Calculations on hexagonal Ni3ZnGaGe [P-6m2] (treated as non-magnetic) with r2SCAN meta-GGA yield a ρ of 7.68 g/cm³, a cohesive energy Ec of 3.95 eV atom⁻¹ and a Fermi-level density of states of 0.50 per eV per atom. Calculations on tetragonal KNa2Mg2H7 [I4/mmm] with rev-vdW-DF2 yield a cell volume per atom of 12.6 Å3/atom. With r2SCAN meta-GGA, we obtain for orthorhombic HfNbSb [Pnma] a total magnetic moment per atom of 0.00 Bohr magnetons per atom. With r2SCAN meta-GGA, we obtain for orthorhombic WMo4As2Se8 [Imm2] a cell volume per atom of 23.9 Å3/atom. With PBEsol, Reuss's bound at 300 K, we obtain for tetragonal GaSn8Ge [I-4] a PBEsol Reuss bulk modulus KR at room temperature of 42.6 GPa. Calculations on trigonal PbBiAs [P3m1] with r²SCAN+rVV10 yield a cell volume per atom of 30.1 Å3/atom. Calculations on monoclinic TiSnO4 [P2/c] (gap: HSE06, wavelength: 589, thickness: 500) with an independent-particle absorption spectrum (r²SCAN, shifted to HSE06's gap) yield a reciprocal dispersive power of 24.9. Calculations on cubic Li2NiOsH6 [Fm-3m] with r2SCAN meta-GGA yield a computed direct band gap of 0.73 eV. With r2SCAN meta-GGA, we obtain for monoclinic Sc3Be8P8 [C2/m] a total magnetic moment per atom of 0.00 Bohr magnetons per atom. Calculations on monoclinic KLaGeSe4 [P21] with r2SCAN meta-GGA yield a total magnetic moment per atom of 0.00 Bohr magnetons per atom. With HSE06 hybrid DFT, we obtain for orthorhombic CdAlF5 [Immm] a computed direct band gap of 7.34 eV. Calculations on monoclinic Li2SeO4·H2O [P21] with r²SCAN, of the electrons alone, at long wavelengths yield an index of refraction of 1.531 and a linear birefringence of 0.038. Calculations on hexagonal ThBeSi [P63/mmc] with r2SCAN meta-GGA yield a cell volume per atom of 19.1 Å3/atom. Calculations on ScO(OH) [Pmn21] with r2SCAN meta-GGA yield a static dielectric constant ε0 of 13.9. Calculations on rhombohedral PbSnF6 [R-3] with DFT (PBEsol) yield a total magnetic moment per atom of 0.00 Bohr magnetons per atom. With r2SCAN meta-GGA, we obtain for cubic MgPtTe [F-43m] a r2SCAN resistivity of a square wire of width 8 nm at room temperature of 105.9 μΩ cm. With r2SCAN meta-GGA, we obtain for tetragonal CaThB4C4 [P4/m] a phonon-limited resistivity at room temperature along the most conductive direction (r2SCAN) of 38.73 μΩ cm, a r2SCAN electrical resistivity anisotropy ratio (max/min) of 1.36, a phonon contribution to the resistivity at 77 K (Ziman formula, r2SCAN meta-GGA) of 3.02 μΩ cm, a phonon-limited (1/ρ)(dρ/dT) at room temperature from r2SCAN of 0.454 % per K, a Drude relaxation time at room temperature (r2SCAN) of 8.2 fs and a r2SCAN plasma frequency of 3.75 eV. With HSE06 hybrid DFT, we obtain for Ba2PbWO6 [C2/m] a total magnetic moment per atom of 0.00 Bohr magnetons per atom. Calculations on cubic Ba4PdTe3 [Im-3m] with derived from perturbation theory for the dielectric response (r²SCAN) yield a greatest of the three principal refractive indices of 3.36 and an average Born effective charge of Pd of -2.22 e. Calculations on RbAgTe [P63/mmc] with DD-RSH-CAM with spin-orbit coupling yield a computed DD-RSH-CAM direct–fundamental gap difference Eg,dir − Eg of 0.00 eV. Calculations on rhombohedral ordered PbTe0.5Se0.5 [R-3m] with HSE06 hybrid DFT yield a computed direct band gap of 0.94 eV. Measurements on PbTe0.5Se0.5 (alloy, Fm-3m) find a band gap of 0.3 eV (300 K, optical gap). With r²SCAN+D4, we obtain for tetragonal AcAsS [P4mm] a ρ of 7.06 g/cm³ and a formation energy ΔEcp relative to the most competing phases of 24 meV per atom. Calculations on tetragonal LaMg2Sn2 [I4/mmm] with r2SCAN meta-GGA yield a total magnetic moment per atom of 0.00 Bohr magnetons per atom. Calculations on Ba6Bi5Sb4 [Immm] with r²SCAN+rVV10 yield a ρ of 7.00 g/cm³, a formation energy ΔEcp relative to the most competing phases of 2 meV per atom, a cohesive energy Ec of 3.48 eV atom⁻¹ and a Fermi-level density of states of 0.42 per eV per atom.